Simulation summary

Calculations on zirconium nitride (ZrN) [P-62m] ((0001) in-plane biaxial strain of -1.2%) with PET-OMAD-S (machine-learned potential) (remark: without LO-TO splitting) yield a maximum zone-center phonon frequency (no LO-TO splitting) of 682 cm⁻¹.

Calculations on cadmium tin bromide (CdSnBr4) [C2/m] with rVV10 yield a Γ-point frequency of the computational cell's topmost phonon branch of 157.2 cm⁻¹.

Calculations on titanium vanadium silicide (TiV2Si2) [P4/mbm] with DFT-r2SCAN yield a 300 K lattice-scattering resistivity in the basal plane of 55.18 micro-ohm cm, a ρph(300 K) along c of 31.56 micro-ohm cm, an electron-phonon interaction constant lambda of 0.235 and an electron mean free path at 300 K of 7.278 nm.

With r²SCAN+D3(BJ), we obtain for K2LiAs [R3m] (remark: doubtful: it relaxed to a cell whose proportions differ from the given one's by over 8%) a cell volume per atom of 27.8 Å³ per atom.

With DFT-r2SCAN, we obtain for intermetallic NbNiCo4 [F-43m] (with the lattice vectors of NbIrCo4) (remark: without LO-TO splitting) a maximum zone-center phonon frequency (no LO-TO splitting) of 365 cm⁻¹.

As measured, unstrained MoTe2 (2H, P63/mmc) has a band gap of 1.0 eV. Calculations on 2H-MoTe2 [P63/mmc] (-2% biaxial strain in the (0001) plane) with DFT (LDA) yield a calculated energy band gap of 0.73 eV.

With rVV10, we obtain for FI2KSn [P21/m] (under biaxial strain of +3% in the (001) plane, other dimensions fixed) a strain energy of 6.870 meV per atom and a mean biaxial stress (tension positive) of 1.034 GPa.

Measurements on BiInO3 (Pna21) find a volume of 13.99 Å³/atom (diffraction). Calculations on BiInO3 [R-3] with DFT-r2SCAN yield a cell volume per atom of 14.3 Å³ per atom.

With DFT-HSE06, we obtain for intermetallic Ta5Fe [P4/mmm] ((100) in-plane biaxial strain of -2.4%) a cell volume per atom of 16.7 Å³ per atom.

Calculations on intermetallic Co3CuAl2 [P4mm] with DFT-r2SCAN (remark: doubtful) yield a c44 of 137.2 GPa, a polycrystalline Poisson's ratio ν (Hill average) of 0.263, a polycrystalline longitudinal sound velocity of 5.735 km/s, a transverse acoustic velocity vT in polycrystalline form of 3.253 km/s and an elastic-constant Debye temperature TD of 475.0 K.

Calculations on gold cadmium iodide (Au2CdI4) [I-42m] with PET-OMat-S (machine-learned potential) (remark: without LO-TO splitting) yield a maximum zone-center phonon frequency (no LO-TO splitting) of 131 cm⁻¹.

With PET-MAD-S 1.6 (machine-learned potential), we obtain for LaYSeTe [R3m] a lowest ω_opt(Γ) (< 0 if imaginary) of 102.4 cm⁻¹.